Calculated properties

Formula; Symmetry; System; Functional; Theoretical smallest direct gap [eV]; experimental value
CdMgSe2; I-42d, #122; (1 1 0)-oriented surface, thickness t = 12.7 Å; PBE; 1.934; -
Ge; -; (1 1 1)-oriented surface, H-terminated 13.3 Å slab; PBE; 0.244; -
ZnMg3O4; R-3m, #166; -; PBE+D3(BJ); 3.181; -
Ge2SSe; P21/m, #11; nanosheet, 3 ML; vdW-DF-cx; 1.110; bulk Ge2SSe (alloy, Pnma): smallest direct gap 1.38 eV (polarised absorption and photoreflectance)
wurtzite GaAs; P63mc, #186; (11-20)-oriented surface, thickness t = 8.1 Å; PBE; 1.407; bulk GaAs (zincblende, F-43m): band gap 1.42 eV (300 K, spectroscopic ellipsometry)
YNbO4; P2/c; (001) surface, 10.5 Å film; HSE06@PBE; 5.625; bulk YNbO4 (C2/c): band gap 4.1 eV (powder, absorption edge and luminescence excitation)
Bi2TeSe2; C2/m, #12; -; HSE06; 0.489; Bi2TeSe2 (alloy, R-3m): band gap 0.25 eV (ARPES at 10-80 K)
beta-Si3N4; P63/m, #176; (0001)-oriented surface, thickness t = 5.9 Å; PBE0@PBE; 4.312; bulk Si3N4 (Fd-3m): band gap 5.05 eV
ZnCdS2; P3m1, #156; (11-20)-oriented surface, thickness t = 5.9 Å; HSE06+D3(BJ); 3.422; -
CaMgCl4; P2/m, #10; -; HSE06@PBE; 6.421; -
AlGa2AsSb2; Imm2, #44; (0 1 0)-oriented surface, thickness t = 4.3 Å; PBE+D3(BJ); 1.059; -
SnNa4S4; P-421c, #114; (0 0 1)-oriented surface, thickness t = 10.4 Å; PBEsol; 2.113; -
BiSbI6; R3, #146; nanosheet, 2 ML; HSE06@PBE; 2.868; -
SnSSe; I41md, #109; (1 1 0)-oriented surface, thickness t = 7.9 Å; HSE06; 1.527; -
TiZnAs2S8; C2, #5; nanosheet, 2 ML; HSE06; 1.278; -
Li2SiO3; Cmc21, #36; (1 1 0)-oriented surface, thickness t = 13.7 Å; HSE06@PBE; 6.452; -